B in +1% strained Si(001) in the presence of As (Δμ = −0.08 eV) | Our DFT code (LDA) | surface energy 0.519 J/m² | clearing potential -0.913 eV | mean surface stress 1.95 N/m | distance to a phase boundary 0.83 eV | segregation energy 0.543 eV
fourfold-coordinated vacancy adjacent to Nb and Mg in Y₂O₃ at Δμ(O) = −4 eV | VASP (PBEsol, Makov-Payne) | depth of the first electron 2.11 eV | correlation energy U 0.530 eV | binding energy 0.848 eV
trigonal Hf₂PON (11-20) surface (space group #156) | DFT (r2SCAN) | surface energy 1.71 J/m²
CaNi4Zn2 (space group P42/mnm), pH: 7 | a Pourbaix diagram (r2SCAN, with tabulated energies of ions and oxides) | driving force to decompose in water at pH 7 and 0 V 0.90 eV per atom | share of its atoms other than O and H that dissolve or leave as gas at pH 7 and 0 V 43 % | volume of the solids with oxygen that it turns into at pH 7 and 0 V, over its own 0.0